Computed values

VASP (PBEsol with hybrid band edges) gives MoSe₂ grown at 1100 °C (anion share 0.65) with Nb at a doping level of 10^20 cm⁻³ (remark: in holes, at the solubility limit) a log10 of the doping limit per cm³ of 20.77.

r2SCAN+rVV10 predicts that the ilmenite-type NaMgCl₃ (011̄5) surface (remark: perhaps lowered by a distortion) has a surface energy of 0.3 J/m².

r2SCAN predicts that the Ge1 Nb1 S2 (101̄2) surface in P6̄m2 (remark: perhaps lowered by a distortion) has a surface energy of 0.2 J/m².

r2SCAN+rVV10 predicts that the defect chalcopyrite mercury thiogallate (101) surface has a surface energy of 0.6 J/m².

HSE06, with the vacuum from r2SCAN+rVV10 gives the (001) surface plane of potassium silver tantalum sulfide KAg₂TaS₄ in I4̄2m an ionisation energy by HSE06 of 6.53 eV and an electron affinity by HSE06 at the most stable face of 3.70 eV.

r2SCAN+rVV10 predicts that the (0001) surface plane of lithium molybdenum nitride LiMoN₂ in R3m has a surface energy of 1.4 J/m².

VASP (PBEsol with hybrid band edges) predicts that GaSe grown at 900 °C (anion share 1) with Zn at a doping level of 10^19 cm⁻³ (remark: in holes, at the solubility limit) has a log10 of the doping limit per cm³ of 15.69.

r2SCAN+U predicts that the barium iron oxide BaFeO₃ in P3̄m1 has a formation energy of -2.1 eV per atom.

optB88-vdW gives hafnium ditelluride (HfTe₂) in P6₃mc a net magnetic moment of 0.0 μB per atom.

r2SCAN gives the (131) surface of Li2HfO3 in C2/c a surface energy of 1.1 J/m².

r2SCAN+rVV10, against HSE06's band edges gives Hᵢ in La1 Na1 Se4 Si1 in P2₁ a defect's donor level, below the conduction-band bottom of 1.45 eV, a defect's acceptor level, above the valence-band top of 1.60 eV and a defect's deepest level, from the nearer band edge of 1.45 eV.

Experiment gives BaCd2P2 (P-3m1) a band gap of 1.46 eV (powder, photoluminescence). HSE06 predicts that the barium cadmium phosphide BaCd₂P₂ in P3̄m1 has a theoretical band gap of 1.5 eV.

VASP (r2SCAN) with the Fermi model predicts that 60 nm of Ge with 2×10¹⁹ cm⁻³ As on 1×10¹⁸ cm⁻³ Ga, after 0.3 s at 580 °C has an active dopant at the surface of 0.812 10¹⁹ cm⁻³.

r2SCAN+rVV10 predicts that the (111) surface plane of lanthanum platinum hydride La₂Pt₂H in Amm2 has a surface energy of 1.0 J/m².

r2SCAN+rVV10 gives barium imide (BaNH) in P4/nmm a net magnetic moment of 0.0 μB per atom.

r2SCAN+rVV10 predicts that the (001) surface plane of zirconium telluride Zr₄Te₃ in C2/m has a surface energy of 0.6 J/m².

Our DFT code (PBEsol) predicts that Si: silicon with 1 B, 1 O and 1 H added, and 2 Si removed, structure 5234a8 has an energy from the start of 0.00 eV.

r2SCAN predicts that Li7Mg2Ga7O16 in P2/m has a formation energy of -2.3 eV per atom.

VASP (PBEsol) gives a solid solution of 40 mol% GaP in GaAs, Be-doped at a level of 10^18.7 cm⁻³, after growth at 850 °C with anion share 0.7 a log10 of the holes per cm³ of 18.70 and a supersaturation of -0.776 eV.

r2SCAN ΔSCF with a full core hole gives the HO–Si(O)(O)–Si–H surface dimer a O 1s shift of 0.67 eV, a Si 2p shift of the left atom of 2.67 eV and a Si 2p shift of the right atom of 0.44 eV.

PBEsol predicts that NbC on GaN with an interlayer of ten aluminum nitride planes followed by one gallium nitride plane (strain −0.2%, indium in plane no. 4 of the channel) (remark: planes in order from the GaN) has a sheet density of 16.8 10¹²/cm², a mean barrier height of 2.09 eV, a least buckling of a nitride plane of 0.57 Å, a depth of the electron gas of 7.71 Å and a subband splitting of 1.01 eV.

r2SCAN gives the Tm-Pd-In compound TmPdIn in P6̄2m (remark: 4f moments left out) a net magnetic moment of 0.0 μB per atom.

r2SCAN predicts that the (112) surface plane of rhodium germanide Rh₂Ge in Pnma has a work function of 4.7 eV.

VASP (PBEsol with hybrid band edges) gives WSe2, doped with 10^20.7 cm⁻³ Nb, grown at 600 °C with anion share 0.15 a log10 of the holes per cm³ of 20.70, an acceptor level of 0.139 eV and a supersaturation of 0.205 eV.